First-principles data

## antifluorite magnesium germanide [Fm-3m], geometry: r2SCAN
r2SCAN with independent particles and r2SCAN's gap results
ε_inf: 13.4
experiment: electronic permittivity = 13.9

## NiAs-type nickel(II) sulfide
HSEsol results
bulk modulus B_0: 120 GPa
experiment: bulk modulus = 156 GPa (NiAs type, diamond-anvil powder XRD)

## K3GdF6 [P2_1/c]
r2SCAN+rVV10 results
remark: with HSE06's ε∞
NAC-corrected ω_max at Γ: 465 cm^-1

## cubic cesium silver bismuth bromide
r2SCAN-L results
enthalpy of formation: -1.26 eV atom⁻¹

## brownmillerite-type Sr2Co2O5 [Ima2]
r2SCAN+D4 results
site-resolved spin magnetic moment of Co: 2.70 μB
site-resolved spin magnetic moment of O: 0.30 μB
experiment: ordered moment = 3.12 μB (for Co, give or take 0.13, the larger of two, on the octahedral site, at 10 K, by neutron diffraction, on a powder)

## SnGeS3 [P2_1/c]
r2SCAN+D3 results
atomic volume: 24.7 Å³/atom
experiment: volume = 24.47 Å³/atom (diffraction)

## palladium ditelluride [P-3m1]
HSE06 results
calculated electronic band gap: 0.00 eV
experiment: band gap = 0 eV (a metal, no gap)

## Magnéli phase tetravanadium heptoxide
B3LYP results
lattice parameter along the a axis: 5.569 Å
unit-cell parameter b: 6.894 Å
lattice constant c: 7.020 Å
α: 63.45 °
beta: 71.38 °
γ: 76.33 °
experiment: a = 5.504 Å (four-circle X-ray diffraction, on the paper's own axes)

## AlTi4N3 MAX phase
PBEsol results
lattice parameter along the a axis: 2.963 Å
lattice constant c: 23.261 Å
experiment: a = 2.99, c = 23.37 Å

## NbCo3 [P6_3mc]
vdW-DF2 results
atomic volume: 13.2 Å³/atom

## Na2MoO4 [Fd-3m]
PBE+D3 results
low-frequency dielectric constant: 6.2
experiment: static permittivity = 4.1 (α, ceramic, at 13.394 GHz, sintered at 660 °C)

## antimony sulfobromide [Pnma]
r2SCAN-L results
lattice parameter along the a axis: 8.489 Å
unit-cell parameter b: 3.975 Å
lattice constant c: 10.032 Å
experiment: a = 8.26, b = 3.97, c = 9.79 Å (diffraction, on the paper's own axes)

## lacunar spinel GaV4Se8 [F-43m]
vdW-DF2 results
magnetic moment: 0.38 μB/atom
experiment: GaV4Se8 (rhombohedral distorted lacunar spinel, R3m): saturation moment per atom = 0.06538 μB (1.8 K, SQUID magnetometry)

## Bi2Hg3S2Cl8 [C2/m]
BLYP results
lattice parameter along the a axis: 13.526 Å
unit-cell parameter b: 7.789 Å
lattice constant c: 9.821 Å
beta: 115.62 °
experiment: a = 12.938, b = 7.383, c = 9.261 Å (on the paper's own axes)

## Zn2In2S5 [R3m], geometry optimized at the r²SCAN+rVV10 level
r2SCANh results
calculated smallest direct gap: 0.88 eV
experiment: band gap = 2.7 eV (IIIa, 300 K, direct, E perpendicular to c, absorption)

## GdNi [Cmcm]
HSEsol results
lattice parameter along the a axis: 3.657 Å
unit-cell parameter b: 9.996 Å
lattice constant c: 4.318 Å
experiment: a = 3.778, b = 10.334, c = 4.238 Å (295 K, on the paper's own axes)

## Ba2V4Te3O18 [C2/c]
vdW-DF2 results
enthalpy of formation: -2.35 eV atom⁻¹

## thenardite (sodium sulfate) [Fddd], geometry: r2SCAN
r2SCAN with independent particles and HSE06's gap, at 589 nm results
index of refraction: 1.52
Δn: 0.0125
experiment: refractive index = 1.477 (thenardite, at 589 nm), size of the birefringence = 0.015 (thenardite, single crystal, at 589 nm)

## lithium perchlorate [Pnma]
PET-OMat (a learned potential that was trained on PBE), at its own relaxed structure and not DFT's results
enthalpy of formation: -0.54 eV atom⁻¹
experiment: formation enthalpy = -380.7 kJ/mol (298 K)

## Ba2GaSe4 [P2_1/c]
HSE06 results
lattice parameter along the a axis: 13.296 Å
unit-cell parameter b: 6.476 Å
lattice constant c: 20.918 Å
beta: 104.18 °
experiment: a = 13.239, b = 6.431, c = 20.643 Å (single crystal, single-crystal X-ray diffraction, on the paper's own axes)

## CsInCl3 [I4/m]
PBEsol results
calculated smallest direct gap: 1.86 eV
experiment: optical gap = 2.9 eV (charge-ordered distorted double perovskite, 300 K, optical absorbance in diamond anvil cell)

## cubic silicon nitride
r2SCANh results
enthalpy of formation: -1.15 eV atom⁻¹
experiment: formation enthalpy = -776 kJ/mol, or -1.149 eV/atom (powder, oxide melt drop solution calorimetry)

## trinickel silicide [Pm-3m]
RPBE results
bulk modulus B_0: 199 GPa

## ZnCo2O4 [Fd-3m]
PBE0 results
atomic volume: 9.3 Å³/atom

## rock-salt YbS [Fm-3m]
revPBE+D3 results
C33: 203 GPa
C44: 39.0 GPa
C66: 39.0 GPa

## NbRh3 [Pm-3m]
MS2 results
enthalpy of formation: -0.57 eV atom⁻¹

## iridium(III) sulfide [Pbcn]
rVV10 results
enthalpy of formation: -0.40 eV atom⁻¹
experiment: formation enthalpy = -234 kJ/mol

## magnesium chromite [Fd-3m]
PBE+U results
enthalpy of formation: -2.58 eV atom⁻¹
experiment: formation enthalpy = -1782.7 kJ/mol (298 K)

## chalcopyrite silver aluminum sulfide [I-42d], geometry: r2SCAN
G0W0@r2SCAN, plus r2SCAN's shift by spin-orbit coupling results
calculated electronic band gap: 3.43 eV
experiment: band gap = 3.13 eV (single crystal, room-temperature gap)

## Cu3Au-type PdCu3
rev-vdW-DF2 results
atomic volume: 12.6 Å³/atom
experiment: volume = 12.56 Å³/atom (diffraction)

## α-titanium [P6_3/mmc]
rVV10 results
C33: 193 GPa
C44: 43.2 GPa
C66: 47.2 GPa
experiment: C33 = 181 GPa (α (hcp), single crystal, 298 K), C44 = 46 GPa (hexagonal, single crystal), C66 = 35.2 GPa (hexagonal, single crystal, 298 K)

## SrAuSi3 [I4mm]
revPBE results
enthalpy of formation: -0.34 eV atom⁻¹